{"compound": "LiBiTi2O6", "space_group": "P4/mmm", "method": "hybrid DFT (HSE06)", "computed Eg [eV]": 3.50}
{"compound": "NaInGeF6", "space_group": "F-43m, no. 216", "method": "DFT (PBE)", "E_form [eV/atom]": -2.40}
{"compound": "rocksalt strontia", "space_group": "Fm-3m, no. 225", "system": "uniaxial [001] strain of -2%", "method": "DFT (PBEsol)", "volume per atom [Å^3/atom]": 16.7, "experimental value": "unstrained SrO (Fm-3m): volume 14.99 Å³/atom (diffraction)"}
{"compound": "Ruddlesden-Popper Sr2TiO4", "space_group": "I4/mmm", "system": "at 4 GPa", "method": "PET-OMat-S (machine-learned potential)", "G_Hill [GPa]": 82.23, "Hill-averaged Young's modulus [GPa]": 207.4, "C11 [GPa]": 267.0, "C12 [GPa]": 74.88, "C13 [GPa]": 89.63, "C33 [GPa]": 258.9}
{"compound": "aluminum orthophosphate", "space_group": "I-4, no. 82", "system": "(001) in-plane biaxial strain of +2%", "method": "GW (G₀W₀@PBE)", "computed Eg [eV]": 8.96, "experimental value": "unstrained AlPO4 (phase not stated): optical gap 8.1 eV"}
{"compound": "Ga2SeS", "system": "isolated sheet", "method": "DFT (PBEsol)", "a-axis lattice constant [Å]": 3.671, "average nearest-neighbor distance [Å]": 2.408, "distance between the outermost atomic planes [Å]": 4.727}
{"compound": "β-NiGa", "system": "(110) in-plane biaxial strain of -2%", "method": "revTPSS", "DOS near EF (about ±0.2 eV) [states/eV per atom]": 0.408, "average Fermi velocity [10⁵ m/s]": 7.487, "strain energy [meV atom⁻¹]": 10.31, "average in-plane normal stress (+ tensile, − compressive) [GPa]": -7.092}
{"compound": "ThCr2Si2-type BaCo2As2", "method": "RPBE", "E_form [eV/atom]": -0.57}
{"compound": "NiSn4", "space_group": "Ccce, no. 68", "method": "vdW-DF", "E_form [eV/atom]": 0.05}
{"compound": "osbornite (titanium mononitride)", "system": "(001) in-plane biaxial strain of +2.4%", "method": "GFN1-xTB (tight binding)", "remark": "without LO-TO splitting", "top zone-centre optical mode [1/cm]": 332}
{"compound": "Ta3NbC4", "space_group": "Cmmm, no. 65", "system": "(001) in-plane biaxial strain of +2%", "method": "MACE-MPA-0 (machine-learned potential)", "strain energy [meV atom⁻¹]": 18.39, "average in-plane normal stress (+ tensile, − compressive) [GPa]": 12.68}
{"compound": "NaDyCrO4", "space_group": "Cmme, no. 67", "method": "PBE+U", "a-axis lattice constant [Å]": 5.273, "b [Å]": 5.319, "cell parameter along the c axis [Å]": 12.25}
{"compound": "LaYSc2O6", "space_group": "I-42m, no. 121", "method": "MACE-MPA-0 (machine-learned potential)", "E_form [eV/atom]": -3.57}
{"compound": "Pb3NiNb2O9", "space_group": "Cm", "method": "PBE+U", "E_form [eV/atom]": -2.21}
{"compound": "wurtzite indium(III) arsenide", "space_group": "P6_3mc, no. 186", "system": "(0001) in-plane biaxial strain of +1%", "method": "DFT (PBEsol)", "remark": "without LO-TO splitting", "top zone-centre optical mode [1/cm]": 207, "experimental value": "InAs (P63mc): highest zone-centre phonon 217.2 cm⁻¹ (nanostructure, 78 K, Raman scattering)"}
{"compound": "NiAuSn8", "space_group": "C222", "method": "MACE-MPA-0 (machine-learned potential)", "E_form [eV/atom]": -0.09}